NaAuS in C2/m was studied in r²SCAN, where its cell volume per atom equals 25 Å³ per atom.
Within HSE, CuAsTeSe in Pnma is found to have a cell volume per atom of 25 Å³ per atom.
Within PBE0, ScLuO3 in P63cm is found to have a cell volume per atom of 13 Å³ per atom.
LuTe2 in P-3m1 was studied in rev-vdW-DF2, where its cell volume per atom equals 32 Å³ per atom.
Within r²SCAN, Cd3Tl2Te4 in Ibam is found to have a cell volume per atom of 35 Å³ per atom.
Ni3W3B2 in P-62m was studied in r²SCAN, where its cell volume per atom equals 11 Å³ per atom.
Measurements on ZrK2O3 (Pnma) find a volume of 18.20 Å³/atom (diffraction). ZrK2O3 in Cmc21 was studied in HSE06+D3, where its cell volume per atom equals 17 Å³ per atom.
InMg2AgS4 in Cm was studied in r²SCAN, where its cell volume per atom equals 24 Å³ per atom.
BiSbTe4 in Cm was studied in r²SCAN+rVV10, where its cell volume per atom equals 35 Å³ per atom.
Within r²SCAN, Nb15Si4N21 in P-6m2 is found to have a cell volume per atom of 11 Å³ per atom.
Experiment gives Ga2S3 (Cc) a volume of 21.34 Å³/atom (294 K, diffraction). Within optB86b-vdW, Ga2S3 in R-3m is found to have a cell volume per atom of 19 Å³ per atom.
Within r²SCAN, SnGeO4 in P2/c is found to have a cell volume per atom of 10 Å³ per atom.